optB86b-vdW run on cubic Fe4Co3Pd [Im-3m], neutral cobalt-on-palladium antisite, 32-atom supercell finished: N(E) within ~0.4 eV of E_F = 0.927 states/eV per atom, spin polarization around the Fermi energy = -65.01 %, total spin moment per cell = 66.77 μB, maximum atom-resolved spin moment = 2.692 μB
LDA run on ScGe2SbSe5 [P3m1], sheet, 1 layer (remark: doubtful) finished: IP = 5.17 eV
r²SCAN run on B2 cesium chloride(110) surface, slab thickness = 23.0 Å finished: electron affinity = 0.42 eV
rev-vdW-DF2 run on orthorhombic SnGeSeTe [Pmn21], substitutional antimony on the tellurium site, doped with 25% antimony finished: calculated HOMO-LUMO gap = 0.000 eV
GGA-PBE run on tetragonal lithium gallium sulfide (LiGaS2) [I-42d] finished: bulk modulus K = 45 GPa
AM05 run on hexagonal germanium carbide (GeC) [P-6m2], sheet, 1 monolayer finished: electron affinity = 2.72 eV
PBEsol+D3(BJ) run on Al4AsP3 [P-43m] finished: estimated Vickers hardness (empirical correlation) = 6.660 GPa, v_L (polycrystal) = 7.247 km/s, transverse elastic wave velocity in the polycrystal = 3.978 km/s, elastic Debye temperature θ_D = 482.1 K
PET-MAD-S 1.6 (machine-learned potential) run on rutile-type silicon dioxide(110) surface, slab thickness = 5.9 Å finished: specific surface energy = 1.07 J/m^2; vs experimental value: SiO2 (phase not stated): mean surface energy 0.2577 J/m² (powder, filler surface in air, sum of dispersion and polar components, gravimetric wetting measurement)
PBE+D3(BJ) run on WSeTe [Pnma], sheet, 1 layer finished: electron affinity = 3.37 eV
GGA-PBEsol run on phenacite-type germanium(IV) nitride(0001) surface, slab thickness = 6.2 Å finished: average nearest-neighbor distance = 1.784 Å, height difference between the highest and lowest nuclei in the film = 5.261 Å, minimum interatomic distance = 1.733 Å
r²SCAN run on B1 lead(II) sulfide(001) surface, slab thickness = 9.0 Å finished: specific surface energy = 0.31 J/m^2
LDA run on 1T-titanium diselenide [P-3m1], sheet, 2-layer-thick film finished: N(E) within ~0.2 eV of E_F = 0.286 states/eV per atom
MACE-MPA-0 (machine-learned potential) run on rhombohedral ordered In0.5Al1.5O3 [R3] finished: formation energy = -2.75 eV per atom
HSE06@PBE run on wurtzite magnesium telluride(10-10) surface, slab thickness = 4.0 Å finished: electron affinity = 2.72 eV
r²SCAN run on tetragonal ordered CsBr0.5I0.5(110) surface [P4/mmm], slab thickness = 9.3 Å finished: IP = 5.30 eV
HSE06@PBE run on 2H ε-gallium(II) selenide, sheet, 2-layer-thick film finished: electron affinity = 3.62 eV; vs experimental value: GaSe (phase not stated): electron affinity 3.35 eV
SevenNet-0 (machine-learned potential) run on monoclinic Nb3Co4Al5 [Pm] finished: volume per atom = 14.2 Å^3/atom
r²SCAN run on rhombohedral AgAl3(010) surface [R-3m], slab thickness = 7.2 Å finished: N(E) within ~0.2 eV of E_F = 0.273 states/eV per atom
PET-OMat-S (machine-learned potential) run on monoclinic NbW2CN2 [C2], neutral native nitrogen interstitial, pure-element reservoirs, 24-atom supercell finished: defect formation enthalpy ΔH_f = 3.87 eV
HSE06@PBE run on tetragonal Zr2GeSiO8 [I-4] finished: calculated largest energy gap near the Fermi level = 6.008 eV, calculated HOMO-LUMO gap = 6.008 eV
GGA-PBEsol run on monoclinic LaYTa2O8 [P2], substitutional tungsten on the tantalum site (site 1 of 2), 1 of 4 replaced finished: total spin moment per cell = 1 μB, maximum atom-resolved spin moment = 0.672 μB
GGA-PBEsol run on monoclinic Sr3P4 [Cc], substitutional sulfur on the phosphorus site (8-fold site), 1 of 16 replaced (remark: doubtful) finished: ΔE_sub = -0.13 eV
LDA run on rhombohedral Ti2Pt2GeSi [R3m] finished: hole effective mass (harmonic mean over directions) = 0.704 m_0
GGA-PBEsol run on tetragonal nickel disilicide (NiSi2) [I4/mcm] finished: volume per atom = 12.2 Å^3/atom; vs experimental value: NiSi2 (Fm-3m): volume 13.17 Å³/atom (diffraction)
GGA-PBEsol run on TiSi2-type titanium digermanide(100) surface, slab thickness = 3.7 Å finished: average nearest-neighbor distance = 2.522 Å, height difference between the highest and lowest nuclei in the film = 2.396 Å, minimum interatomic distance = 2.447 Å
PBE+D3(BJ) run on rhombohedral ordered GaSe0.5S0.5 [R3m], sheet, 2-layer-thick film (remark: doubtful) finished: IP = 5.44 eV
PBE+D2 run on rhombohedral ordered Ga0.25In0.75As [R3m] finished: calculated HOMO-LUMO gap = 0.000 eV
r²SCAN run on orthorhombic ZrNiGe2(100) surface [Pmn21], slab thickness = 3.9 Å (remark: doubtful: it includes the strain energy of another functional's geometry) finished: specific surface energy = 1.25 J/m^2
r²SCAN run on Nb2CSb MAX phase [P63/mmc], (11-20) surface, 5.0 Å film finished: N(E) within ~0.2 eV of E_F = 0.689 states/eV per atom
SCAN run on Nb2CSn MAX phase [P63/mmc] finished: N(E) within ~0.4 eV of E_F = 0.460 states/eV per atom
GGA-PBE run on NiSi, (001) film, about 11 Å thick finished: a = 3.335 Å, lattice parameter b = 5.200 Å, average nearest-neighbor distance = 2.285 Å, thickness d from the bottommost to the topmost atom = 9.956 Å
GGA-PBE run on B2 HfCo [Pm-3m] finished: volume per atom = 15.8 Å^3/atom; vs experimental value: volume 15.84 Å³/atom (diffraction)